DFT results

When triclinic SnCr8Cu7O32 [P-1] is calculated with r2SCAN+U, the maximum magnetic moment on an individual atom is 0.64 μB, the magnetization is 0.10 T, the abs(P(E_F)) is 100 % and the min(E_non-FM) − E_FM is 4 meV per magnetic atom.
We ran DFT (r2SCAN) on Mn5Ga [Cmmm] and found that its maximum magnetic moment on an individual atom is 3.84 μB, its magnetization is 0.00 T, its abs(P(E_F)) is 0.00 % and its min(E_non-FM) − E_FM is -144 meV per magnetic atom.
We ran DFT (r2SCAN) on hexagonal Sn2GaCo3 [P6/mmm] and found that its maximum magnetic moment on an individual atom is 1.19 μB, its magnetization is 0.00 T, its abs(P(E_F)) is 0.00 % and its min(E_non-FM) − E_FM is -30 meV per magnetic atom.
We ran r2SCAN+rVV10 on monoclinic Bi16Al31VSb16 [C2] and found that its maximum magnetic moment on an individual atom is 2.16 μB, its magnetization is 0.00 T and its min(E_non-FM) − E_FM is -2 meV per magnetic atom.
When monoclinic GeV3O9 [Cc] is calculated with r2SCAN+U (remark: the magnetic order is undecided), the maximum magnetic moment on an individual atom is 0.57 μB, the magnetization is 0.06 T and the min(E_non-FM) − E_FM is 1 meV per magnetic atom.
When orthorhombic Al6Co5Mn [Cmmm] is calculated with DFT (r2SCAN), the maximum magnetic moment on an individual atom is 3.14 μB, the magnetization is 0.14 T, the abs(P(E_F)) is 50 % and the min(E_non-FM) − E_FM is 10 meV per magnetic atom.
We ran DFT (r2SCAN) on tetragonal CoCr [P4/mmm] (remark: the magnetic order is undecided) and found that its maximum magnetic moment on an individual atom is 2.40 μB, its magnetization is 0.00 T and its abs(P(E_F)) is 0.00 %.
When rhombohedral Al10Ba7 [R-3m] is calculated with DFT (r2SCAN) (remark: the magnetic order is undecided), the maximum magnetic moment on an individual atom is 0.04 μB, the magnetization is 0.02 T and the abs(P(E_F)) is 10 %.
When hexagonal RhLi [P-6m2] is calculated with r2SCAN+rVV10 (remark: the magnetic order is undecided), the maximum magnetic moment on an individual atom is 0.36 μB, the magnetization is 0.00 T, the abs(P(E_F)) is 0.00 % and the min(E_non-FM) − E_FM is -3 meV per magnetic atom.
When Ce3Pd3Bi4 [I-43d] is calculated with r2SCAN+rVV10 (remark: the magnetic order is undecided), the maximum magnetic moment on an individual atom is 0.88 μB, the magnetization is 0.04 T and the abs(P(E_F)) is 13 %.
When hexagonal GaPtMn [P63/mmc] is calculated with DFT (r2SCAN), the maximum magnetic moment on an individual atom is 4.04 μB, the magnetization is 1.05 T, the abs(P(E_F)) is 2 % and the min(E_non-FM) − E_FM is 8 meV per magnetic atom. In experiments on GaPtMn (P63/mmc), the saturation moment per atom is 0.8767 μB (Ni2In type, powder, 4 K, VSM magnetometry).
We ran DFT (r2SCAN) on rhombohedral MnZnO3 [R-3] (remark: the magnetic order is undecided) and found that its maximum magnetic moment on an individual atom is 2.52 μB, its magnetization is 0.72 T and its min(E_non-FM) − E_FM is 0.0 meV per magnetic atom.
We ran DFT (r2SCAN) on orthorhombic FeNaK2O3 [Cmce] and found that its maximum magnetic moment on an individual atom is 3.54 μB, its magnetization is 0.00 T and its min(E_non-FM) − E_FM is -102 meV per magnetic atom.
We ran hybrid DFT (HSE06) on orthorhombic lithium manganese(III) oxide [Pmmn] and found that its maximum magnetic moment on an individual atom is 3.25 μB, its magnetization is 0.00 T and its min(E_non-FM) − E_FM is -94 meV per magnetic atom. When LiMnO2 (Pmmn) is measured, the ordered moment is 3.69 μB (for Mn, 11 K, neutron powder diffraction).
When monoclinic Ti8CN3 [C2/m] is calculated with DFT (r2SCAN) (remark: the magnetic order is undecided), the maximum magnetic moment on an individual atom is 0.15 μB, the magnetization is 0.18 T, the abs(P(E_F)) is 0.00 % and the min(E_non-FM) − E_FM is 3 meV per magnetic atom.
We ran DFT (r2SCAN) on orthorhombic Pd2Y5Te2 [Cmcm] (remark: the magnetic order is undecided) and found that its maximum magnetic moment on an individual atom is 0.09 μB, its magnetization is 0.05 T and its abs(P(E_F)) is 7 %.
We ran DFT (r2SCAN) on orthorhombic Fe6HoGe6 [Cmcm] (remark: 4f moments left out) and found that its maximum magnetic moment on an individual atom is 2.54 μB, its magnetization is 0.00 T, its abs(P(E_F)) is 0.00 % and its min(E_non-FM) − E_FM is -14 meV per magnetic atom.
We ran PBE0 on NiSi16N31 [R3] (remark: the magnetic order is undecided) and found that its maximum magnetic moment on an individual atom is 0.41 μB and its magnetization is 0.03 T.
When tetragonal BiCo2Ho5 [I4/mcm] is calculated with r2SCAN+rVV10 (remark: 4f moments left out), the maximum magnetic moment on an individual atom is 1.04 μB, the magnetization is 0.00 T, the abs(P(E_F)) is 0.00 % and the min(E_non-FM) − E_FM is -18 meV per magnetic atom.
We ran DFT (r2SCAN) on monoclinic InCoFe3 [Cm] and found that its maximum magnetic moment on an individual atom is 3.04 μB, its magnetization is 1.72 T, its abs(P(E_F)) is 38 % and its min(E_non-FM) − E_FM is 45 meV per magnetic atom.
We ran DFT (r2SCAN) on cubic ZrSc3 [Pm-3m] (remark: the magnetic order is undecided) and found that its maximum magnetic moment on an individual atom is 0.29 μB, its magnetization is 0.00 T, its abs(P(E_F)) is 0.00 % and its min(E_non-FM) − E_FM is -1 meV per magnetic atom.
When tetragonal Ba24Ge7MoO40 [I-4m2] is calculated with r2SCANh (remark: the magnetic order is undecided), the maximum magnetic moment on an individual atom is 0.85 μB and the magnetization is 0.02 T.
When tetragonal CuPt4RhFe2 [P4mm] is calculated with DFT (r2SCAN), the maximum magnetic moment on an individual atom is 3.31 μB, the magnetization is 0.92 T, the abs(P(E_F)) is 32 % and the min(E_non-FM) − E_FM is 12 meV per magnetic atom.
When tetragonal TiTbGe [I4/mmm] is calculated with DFT (r2SCAN) (remark: 4f moments left out), the maximum magnetic moment on an individual atom is 1.02 μB, the magnetization is 0.35 T, the abs(P(E_F)) is 35 % and the min(E_non-FM) − E_FM is 90 meV per magnetic atom. In the lab, TiTbGe (P4/nmm) shows an ordered moment of 9 μB (for Tb, give or take 0.6, at 2 K, by neutron diffraction, on a powder).
When monoclinic Cu2LaO4 [C2/c] is calculated with DFT (r2SCAN) (remark: the magnetic order is undecided), the maximum magnetic moment on an individual atom is 0.56 μB, the magnetization is 0.00 T and the min(E_non-FM) − E_FM is -1 meV per magnetic atom.
When hexagonal Co3Mn2Si [P63/mmc] is calculated with DFT (r2SCAN), the maximum magnetic moment on an individual atom is 3.74 μB, the magnetization is 1.99 T, the abs(P(E_F)) is 49 % and the min(E_non-FM) − E_FM is 51 meV per magnetic atom.
We ran r2SCAN+U on monoclinic Cr2LiP5O16 [Pc] (remark: the magnetic order is undecided) and found that its maximum magnetic moment on an individual atom is 2.43 μB, its magnetization is 0.00 T and its min(E_non-FM) − E_FM is 0.0 meV per magnetic atom.
When tetragonal V2TaO6 [P42/mnm] is calculated with DFT (r2SCAN), the maximum magnetic moment on an individual atom is 1.20 μB, the magnetization is 0.37 T, the abs(P(E_F)) is 100 % and the min(E_non-FM) − E_FM is 33 meV per magnetic atom.
We ran DFT (r2SCAN) on tetragonal Ir2GaO6 [P-421m] and found that its maximum magnetic moment on an individual atom is 0.30 μB, its magnetization is 0.00 T, its abs(P(E_F)) is 0.00 % and its min(E_non-FM) − E_FM is -5 meV per magnetic atom.
When Cs3Hg2MnCl9 [R-3m] is calculated with r2SCAN+rVV10, the maximum magnetic moment on an individual atom is 4.45 μB, the magnetization is 0.00 T and the min(E_non-FM) − E_FM is -1 meV per magnetic atom.
We ran DFT (r2SCAN) on Mg3NiRh2 [Cmmm] (remark: the magnetic order is undecided) and found that its maximum magnetic moment on an individual atom is 0.26 μB, its magnetization is 0.00 T, its abs(P(E_F)) is 0.00 % and its min(E_non-FM) − E_FM is -4 meV per magnetic atom.
We ran DFT (r2SCAN) on Mn2Co [Imma] and found that its maximum magnetic moment on an individual atom is 3.42 μB, its magnetization is 1.53 T, its abs(P(E_F)) is 32 % and its min(E_non-FM) − E_FM is -160 meV per magnetic atom.